{"formula": "RuCo2Pt2Si10", "sg": "I4mm", "case": "at 12 GPa", "xc": "revTPSS", "volume per atom [Å^3/atom]": 13}
{"formula": "KMnH3 (potassium manganese hydride)", "sg": "Pm-3m", "case": "in the ferromagnetic phase", "xc": "WC", "largest single-site spin moment (m_max) [Bohr magnetons]": 4.336}
{"formula": "ZrVSi2 (zirconium vanadium silicide)", "sg": "Pmmm", "case": "lattice fixed to that of NbVSi2", "xc": "PBEsol", "electronic DOS in a window of about ±0.2 eV centered on the Fermi energy [states/eV per atom]": 0.642}
{"formula": "Ag2MnSnS4 (silver manganese tin sulfide)", "sg": "I-42m", "case": "biaxially strained by +1% in the (001) plane", "xc": "PBEsol", "largest single-site spin moment (m_max) [Bohr magnetons]": 4.096, "strain-induced change in total energy [meV per atom]": 0.636, "mean in-plane normal stress in the tension-positive convention [GPa]": 0.487}
{"formula": "rock-salt GaP", "sg": "Fm-3m", "xc": "PBEsol", "compression modulus [GPa]": 97, "lab value": "GaP (cubic, F-43m): bulk modulus = 89 GPa"}
{"formula": "NbTe2 (niobium telluride)", "sg": "Pa-3", "case": "lattice fixed to that of ReTe2", "xc": "PBEsol", "mean nearest-neighbor separation [Å]": 2.661, "⟨d⟩ from the Nb site to its 6 NNs [Å]": 2.661}
{"formula": "Zr3C2 (zirconium carbide)", "sg": "P63/mmc", "xc": "SCAN", "remark": "doubtful: it includes the strain energy of another functional's geometry", "ΔE_f [eV atom⁻¹]": -0.9}
{"formula": "ZrTa2C3", "sg": "P-3m1", "case": "+3.6% biaxial strain in the (0001) plane, other dimensions held", "xc": "PBEsol", "electronic DOS in a window of about ±0.4 eV centered on the Fermi energy [states/eV per atom]": 0.292, "strain-induced change in total energy [meV per atom]": 60.66, "mean in-plane normal stress in the tension-positive convention [GPa]": 22.18}
{"formula": "GeSe", "case": "sheet, -1% biaxial strain in its plane", "xc": "PBEsol", "remark": "without LO-TO splitting", "highest phonon wavenumber at q = 0 (without LO–TO splitting) [cm-1]": 235}
{"formula": "WSiC2", "sg": "P3m1", "xc": "r2SCAN+rVV10", "remark": "doubtful: it includes the strain energy of another functional's geometry", "ΔE_f [eV atom⁻¹]": 0.2}
{"formula": "V6PtSi (vanadium platinum silicide)", "sg": "Pm-3", "xc": "MACE-MPA-0 (machine-learned potential)", "ΔE_f [eV atom⁻¹]": -0.4}
{"formula": "zinc-blende GaBi", "sg": "F-43m", "case": "at 1 GPa", "xc": "LDA", "electronic DOS in a window of about ±0.2 eV centered on the Fermi energy [states/eV per atom]": 0.130}
{"formula": "In2GaAs3", "sg": "I-4m2", "case": "-2.4% biaxial strain in the (001) plane", "xc": "PET-OMat-S (machine-learned potential)", "frequency of the lowest Γ-point optical mode (negative values denote imaginary frequencies) [cm-1]": 47.76}
{"formula": "Zn5HgSe2Te4", "sg": "P3m1", "xc": "HSE06", "calculated band-gap energy [eV]": 0.5}
{"formula": "Ta5V2C6Si", "sg": "R3m", "case": "biaxially strained by +3% in the (0001) plane", "xc": "PET-OMat-S (machine-learned potential)", "strain-induced change in total energy [meV per atom]": 27.38, "mean in-plane normal stress in the tension-positive convention [GPa]": 12.33}
{"formula": "Fe3Co3Ni4", "sg": "P4mm", "case": "-2% uniaxial strain along [001]", "xc": "SevenNet-0 (machine-learned potential)", "volume per atom [Å^3/atom]": 11}
{"formula": "AgCuCl2 (silver copper chloride)", "sg": "P3m1", "case": "biaxially strained by +1.2% in the (0001) plane", "xc": "AM05", "frequency of the lowest Γ-point optical mode (negative values denote imaginary frequencies) [cm-1]": 25.41}
{"formula": "ordered Ti0.5Zr0.5Se2", "sg": "Imma", "xc": "r2SCAN", "calculated band-gap energy [eV]": 0.0}
{"formula": "fcc Ni", "xc": "rSCAN", "electronic DOS in a window of about ±0.2 eV centered on the Fermi energy [states/eV per atom]": 1.445, "average Fermi velocity [10⁵ m/s]": 3.188, "degree of spin polarisation around E_F [%]": -80.25, "largest single-site spin moment (m_max) [Bohr magnetons]": 0.773, "lab value": "ordered moment = 0.6 μB (for Ni, reduced to saturation at 0 K)"}
{"formula": "Li4FeF7 (lithium iron fluoride)", "sg": "F-43m", "xc": "PBEsol", "volume per atom [Å^3/atom]": 12}
{"formula": "GaVS4 (gallium vanadium sulfide)", "sg": "Cmcm", "case": "biaxially strained by +1.6% in the (001) plane", "xc": "GW (G0W0 from PBE)", "calculated band-gap energy [eV]": 1.2}
{"formula": "YBiCr2O6 (yttrium bismuth chromium oxide)", "sg": "R3", "case": "biaxially strained by +3.6% in the (0001) plane", "xc": "PBE", "relative change in the (0001) interplanar spacing [%]": -4.580}
{"formula": "face-centered cubic Co", "xc": "PBE", "net magnetic moment μ [μB/atom]": 1.6, "lab value": "saturation moment per atom = 1.7 μB (close-packed cubic)"}
{"formula": "ScIn3O6 (scandium indium oxide)", "sg": "R3", "case": "biaxially strained by +1.5% in the (0001) plane", "xc": "PBEsol", "a-axis length [Å]": 5.546, "cell parameter along the c axis [Å]": 14.28, "density [g/cm^3]": 6.359, "mean nearest-neighbor separation [Å]": 2.120, "shortest center-to-vertex distance in the In coordination polyhedron [Å]": 2.143, "maximum distance from In to its first-shell neighbors [Å]": 2.284}
{"formula": "Y2Rh2CoSn5 intermetallic", "sg": "Cmc21", "xc": "PBE", "net magnetic moment μ [μB/atom]": 0.0}
{"formula": "CsCl-type TiZn", "xc": "PBE", "volume per atom [Å^3/atom]": 16}
{"formula": "Ga2AlN3", "sg": "C2/c", "xc": "PBEsol", "⟨d⟩ from the Ga site to its 6 NNs [Å]": 2.097}
{"formula": "Ru2Fe2Al3C2 (ruthenium iron aluminum carbide)", "sg": "P4/mmm", "xc": "PBE", "net magnetic moment μ [μB/atom]": 0.1}
{"formula": "Li2NbBiO6 (lithium niobium bismuth oxide)", "sg": "R-3", "case": "+3% [0001] uniaxial strain", "xc": "PBE", "direction-averaged hole mass m_h (harmonic mean) [mₑ]": 2.317}
{"formula": "defect chalcopyrite CdGa2Se4", "case": "biaxially strained by -1% in the (110) plane", "xc": "PBEsol", "calculated band-gap energy [eV]": 1.3, "lab value": "unstrained CdGa2Se4 (I-4): band gap = 2.43 eV"}
{"formula": "Ti2NbAl9 intermetallic", "sg": "C2/m", "xc": "MACE-MPA-0 (machine-learned potential)", "Voigt–Reuss–Hill shear modulus [GPa]": 95.35, "E_VRH [GPa]": 232.1, "VRH Poisson's ratio": 0.217, "aggregate compressional wave velocity V_P [km/s]": 8.280, "polycrystalline shear wave velocity [km/s]": 4.978, "Debye temperature from elastic constants [K]": 657.2}
{"formula": "AuIn4 intermetallic", "sg": "Ccce", "xc": "LDA", "ΔE_f [eV atom⁻¹]": -0.1}